Simulation summary

Within PET-OMAD-S (machine-learned potential), AgNaIn$_{2}$Te$_{4}$ (Pmm2) is found to have a volume of 35.2 Å³ per atom.

Mo3Hf2Ta3C8 (P2/m) was studied in MACE-MPA-0 (machine-learned potential), where its volume equals 11.2 Å³ per atom.

Within MACE-MPA-0 (machine-learned potential), K$_{2}$UO$_{4}$ (potassium uranate) (Cmmm) is found to have a volume of 21.9 Å³ per atom. Measurements on K2UO4 (I4/mmm) find a volume of 17.62 Å³/atom (diffraction).

LiZrRhSn (F-43m) was studied in PBEsol, where its volume equals 16.4 Å³ per atom.

LiClF (I4/mmm) was studied in BEEF-vdW, where its volume equals 16.3 Å³ per atom.

Within PET-MAD-S 1.6+D3(BJ) (machine-learned potential), Ba$_{2}$ZrSnO$_{6}$ (P4/mmm) is found to have a volume of 14.4 Å³ per atom.

Within r²SCAN+D3(BJ), C$_{6}$F$_{8}$O$_{4}$ (P-1) (at 6 GPa) is found to have a volume of 9.4 Å³ per atom.

Within r²SCAN+rVV10, SiMnSe$_{4}$ (C2/m) (+0.5% biaxial strain in the (100) plane) is found to have a volume of 21.5 Å³ per atom.

NiTe$_{2}$ (nickel ditelluride) (Pa-3) was studied in PET-MAD-S 1.6 (machine-learned potential), where its volume equals 21.9 Å³ per atom. Measurements on NiTe2 (P-3m1) find a volume of 22.94 Å³/atom (diffraction).

Ti$_{4}$CoCu$_{8}$Al$_{3}$ (P4/mmm) (at 4 GPa) was studied in PBEsol, where its volume equals 12.8 Å³ per atom.

Within PBEsol, MgHg$_{2}$ZnSe$_{4}$ (Ama2) is found to have a volume of 26.5 Å³ per atom.

Within LDA, Si7C6Ge (R3m) (at 3 GPa) is found to have a volume of 11.4 Å³ per atom.

Ba$_{6}$MoWO$_{12}$ (R-3) (-1% biaxial strain in the (10-10) plane) was studied in PBEsol, where its volume equals 17.8 Å³ per atom.

Be$_{3}$HgS$_{4}$ (P-43m) was studied in PBEsol+D3(BJ), where its volume equals 16.3 Å³ per atom.

C$_{12}$H$_{36}$Cl$_{12}$O$_{6}$S$_{6}$Tc$_{3}$ (P-1) (at 3 GPa) was studied in BEEF-vdW, where its volume equals 12.2 Å³ per atom.

Within PBEsol, Pb$_{5}$S$_{2}$SeTe$_{2}$ (I4mm) (+2% biaxial strain in the (110) plane) is found to have a volume of 30.9 Å³ per atom.

Ni$_{5}$Co$_{2}$Pt$_{4}$ (Cm) was studied in PBEsol, where its volume equals 12.3 Å³ per atom.

Within AM05, RuIr$_{3}$Co$_{4}$ (C2/m) (spins parallel) is found to have a volume of 12.2 Å³ per atom.

AgCNS (C2/c) (+3% uniaxial strain along [100]) was studied in r2SCAN, where its volume equals 17.9 Å³ per atom. As measured, unstrained AgCNS (C2/c) has a volume of 18.00 Å³/atom (293 K, diffraction).

Within PET-OMAD-S (machine-learned potential), Ca$_{3}$Cd$_{2}$AsP$_{3}$ (Cm) is found to have a volume of 21.9 Å³ per atom.

L12 Fe3Pt (Pm-3m) was studied in BEEF-vdW, where its volume equals 13.2 Å³ per atom. Experimentally, Fe3Pt (Pm-3m) has a volume of 12.97 Å³/atom (diffraction).

Within PBEsol, Ni$_{3}$Pt$_{4}$Cu (P4/mmm) is found to have a volume of 12.9 Å³ per atom.

Within SevenNet-0 (machine-learned potential), Sc$_{5}$Bi$_{4}$S (I4/mmm) is found to have a volume of 25.8 Å³ per atom.

Li$_{2}$HgSiS$_{3}$Se (Cm) was studied in PBEsol, where its volume equals 21.0 Å³ per atom.

Ta$_{2}$WVTe$_{8}$ (P3m1) (-0.8% biaxial strain in the (0001) plane) was studied in r²SCAN+rVV10, where its volume equals 26.5 Å³ per atom.

Within PBEsol, Ti$_{2}$GaC MAX phase (P6$_{3}$/mmc) (+1.2% uniaxial strain along [0001]) is found to have a volume of 13.5 Å³ per atom.

Within MEAM (force field), Mn$_{3}$Fe$_{3}$Co$_{2}$Ni$_{2}$ (P4mm) is found to have a volume of 11.6 Å³ per atom.

Pb$_{3}$CdSe$_{4}$ (I4/mmm) (at 8 GPa) was studied in LDA, where its volume equals 23.7 Å³ per atom.

In$_{2}$P$_{2}$SnO$_{8}$ (P-3) was studied in rev-vdW-DF2, where its volume equals 16.1 Å³ per atom.

Within vdW-DF-cx, ZnSe (zinc(II) selenide) (R-3m) is found to have a volume of 25.0 Å³ per atom. In experiments on ZnSe (F-43m), the volume is 22.55 Å³/atom (diffraction).

CrPt$_{4}$Cu$_{3}$ (I4/mmm) was studied in MACE-MPA-0 (machine-learned potential), where its volume equals 14.0 Å³ per atom.

GeSb$_{6}$S$_{10}$ (R-3m) was studied in rev-vdW-DF2, where its volume equals 23.8 Å³ per atom.